Calculated properties

We ran PET-OMat (a learned potential that was trained on PBE), at its own relaxed structure and not DFT's on pyrite-type OsS2 [No. 205] and found that its ΔE_f is -0.35 eV atom⁻¹. Measurements on it find a formation enthalpy of -35 kcal/mol (298 K).

When O4PYb [No. 141] is calculated with revPBE (remark: the same as without the splitting, since it is a metal in revPBE), the highest zone-centre mode frequency (LO/TO splitting included) is 985 cm-1.

When CsErTe3Zn [No. 63] is calculated with optB86b-vdW, the ΔE_f is -1.11 eV atom⁻¹.

We ran PBEsol on PrFe4P12 [Im-3] and found that its lattice constant a is 7.737 Å. Measurements on it find a = 7.812 Å (single crystal, 300 K, synchrotron X-ray azimuthal scan).

We ran RPBE on As2Na2OTi2 [No. 139] and found that its lattice constant a is 4.115 Å and its unit-cell parameter c is 15.618 Å. In the lab, it shows a = 4.07, c = 15.288 Å (anti-K2NiF4 type).

We ran BLYP on Fe2O4Yb [No. 166] and found that its ΔE_f is -1.99 eV atom⁻¹.

When Ba2O11Te2V2 [No. 11] is calculated with r2SCAN, the lattice constant a is 7.522 Å and the lattice parameter b is 7.675 Å.

We ran PBEsol on Cu2O2Sr [No. 141] and found that its ΔE_f is -1.40 eV atom⁻¹.